crystal	space group	case	measured	theory	result
Rb3K3Zn4Sn3Se13	R3m	-	-	r2SCAN+rVV10	formation energy from the elements -0.94 eV atom⁻¹
Ge2 O6 Zr1	#60	-	-	r²SCAN	formation energy from the elements -2.44 eV atom⁻¹
AgGaTeS	Cc	As on S's site	-	r2SCAN+rVV10, against HSE06's band edges	donor CTL below the CB minimum 1.53 eV; acceptor ionisation energy (E$_A$ − E$_V$) 0.60 eV; deepest defect level measured from the nearest band edge 0.60 eV; defect luminescence band maximum 0.89 eV; classical capture barrier 1.49 eV
CaFe5As3	P21/m	-	-	r²SCAN	bulk elastic modulus 104 GPa
ThNF (thorium nitride fluoride)	#166	-	band gap = 3.0 eV (approximate experimental value)	HSE06	calculated minimum direct band gap 3.29 eV; calculated band gap including spin-orbit coupling 3.26 eV
ScAsTe	Pnma	-	-	r2SCAN+rVV10	formation energy from the elements -1.14 eV atom⁻¹
ordered MgTe$_{0.75}$S$_{0.25}$	#25	-	-	r2SCAN+rVV10	hydrogenic donor ionization energy E$_D$ 81.2 meV; effective donor Bohr radius a$_D$ 12.4 Å; static permittivity ε$_s$ in the screened Coulomb potential of a point charge 7.2
Ca2Al7	R-3m	(11-26) surface	-	LDA	E$_{surf}$ 1.02 J/m²
Fe3 Mn2	#15	-	-	r²SCAN	minimum anti-site pair energy -0.09 eV
orthorhombic CaVO$_3$	#62	-	-	r2SCAN+U+rVV10	total magnetic moment per atom 0.00 μ_B/atom
Cs3 Cu1 S2	#167	-	-	r2SCAN+rVV10	shear modulus 5 GPa; Young's modulus 14 GPa
Ge1 Rh6 Ti5	#10	-	-	r²SCAN	total magnetic moment per atom 0.00 μ_B/atom